r²SCAN run on Ba2Ag3InAl4 (#115) finished: nearest neighbours (Ag–Al) = 2.69 Å, nearest neighbours (In–Al) = 2.79 Å, nearest neighbours (Ba–Al) = 3.52 Å
r²SCAN run on Nb5Si2P (#140) finished: resistivity times mean free path along worst axis = 12.5 ×10⁻¹⁶ Ω m²
HSE run on Sr5Mo2N7 (#2) finished: calculated least direct gap = 2.10 eV, calculated band gap with spin-orbit coupling = 2.09 eV
r²SCAN run on HfP (R3m) finished: shear modulus = 90.0 GPa, Young's modulus = 225 GPa, Poisson ratio = 0.25, density = 9.67 g/cm³, hydrostatic bulk modulus = 150 GPa, universal anisotropy index = 0.43; vs experiment: HfP (hexagonal, P63/mmc): density 9.78 g/cm³ (theoretical (X-ray) density)
r2SCAN with spin–orbit coupling run on CaCu3Ga2Ru2O12 (#12) finished: orbital moments (spins along [1 0 −0.04], Ru) = -0.004 μB, orbital moments (spins along [0.51 0 1], Ru) = -0.008 μB
r²SCAN run on Hf5Zr5Sb6 (#38) finished: electrons per atom (filled shells, Hf 5d) = 3.3, band centre from the Fermi level (filled shells, Hf 5d) = -2.39 eV, electrons per atom (filled shells, Zr 4d) = 3.2, band centre from the Fermi level (filled shells, Zr 4d) = -2.06 eV, electrons per atom (filled shells, Sb 5s) = 1.4, band centre from the Fermi level (filled shells, Sb 5s) = -10.75 eV
r²SCAN run on ScCo12B6 (#166) finished: electrons per atom (filled shells, Sc 3d) = 1.7, band centre from the Fermi level (filled shells, Sc 3d) = -2.32 eV, electrons per atom (filled shells, Co 3d) = 7.8, band centre from the Fermi level (filled shells, Co 3d) = -2.38 eV, electrons per atom (filled shells, B 2p) = 2.7, band centre from the Fermi level (filled shells, B 2p) = -4.50 eV
r²SCAN run on YScIrCu (F-43m) finished: mean Bader charge (Y) = 1.61 e, mean Bader charge (Sc) = 1.56 e, mean Bader charge (Ir) = -2.30 e, mean Bader charge (Cu) = -0.88 e
r2SCAN with spin–orbit coupling run on Cd2P3I (C2/c) finished: valence spin splitting = 0.00 meV, valence spin splitting coefficient α = 0.00 eV Å, conduction spin splitting = 0.00 meV, conduction spin splitting coefficient α = 0.00 eV Å
r2SCAN+rVV10 run on Rb2PaI5Cl (I4mm) finished: nearest neighbours (Pa–Cl) = 2.59 Å, nearest neighbours (Pa–I) = 2.99 Å, nearest neighbours (Rb–I) = 4.03 Å
r²SCAN run on HoTl (#221) finished: mean Bader charge (Ho) = 1.37 e, mean Bader charge (Tl) = -1.37 e
r²SCAN run on L10 TaIr finished: volume = 15.8 Å³ per atom; vs experiment: TaIr (Pmma): volume 15.47 Å³/atom (diffraction)
r²SCAN run on Cu2AuAsS4 (#121) finished: electrons per atom (filled shells, Cu 3d) = 9.7, band centre from the Fermi level (filled shells, Cu 3d) = -2.35 eV, electrons per atom (filled shells, Au 5d) = 9.7, band centre from the Fermi level (filled shells, Au 5d) = -3.79 eV, electrons per atom (filled shells, As 4s) = 1.5, band centre from the Fermi level (filled shells, As 4s) = -13.46 eV
r2SCAN+U run on MgMoF5 (#14) finished: magnetisation = 0.38 T
r2SCAN+rVV10 run on BaAu2Te2 (#141) finished: calculated least direct gap = 1.25 eV, calculated band gap with spin-orbit coupling = 1.18 eV
HSE run on KLiU2S4 (#63) finished: calculated least direct gap = 0.68 eV
r²SCAN run on Mg2Ag5In3 (#12) finished: permittivity at 633 nm (ε1) = -19, permittivity at 633 nm (ε2) = 24
r²SCAN run on Ni2Pd6Au3 (#2) finished: mean Bader basin volume (Ni) = 11.3 Å³, mean Bader basin volume (Pd) = 15.1 Å³, mean Bader basin volume (Au) = 17.5 Å³
r²SCAN run on Ba2Sr3Mg4 (P-3m1) finished: magnetic moment = 0.09 μB per atom
r²SCAN run on CoNi3P2 (#72) finished: calculated band gap = 0.00 eV
r2SCAN+U run on NiRhO2 (#47) finished: volume = 10.8 Å³ per atom
r²SCAN run on ScTa2(P2O7)3 (#14) finished: volume = 13.8 Å³ per atom
r²SCAN run on Hf5Al3C (#193) finished: unscreened plasma energy of free electrons = 3.22 eV, least unscreened plasma energy over polarisations = 2.27 eV, lowest plasmon = 16.33 eV, plasmonic quality −ε1/ε2 at 633 nm = 0.11, sunlight absorbed by an opaque piece = 45 %, daylight through a 10 nm film = 26 %
r²SCAN run on Fe4Co (#87) finished: resistivity times mean free path along worst axis = 10.7 ×10⁻¹⁶ Ω m², spin polarisation of current = 61 %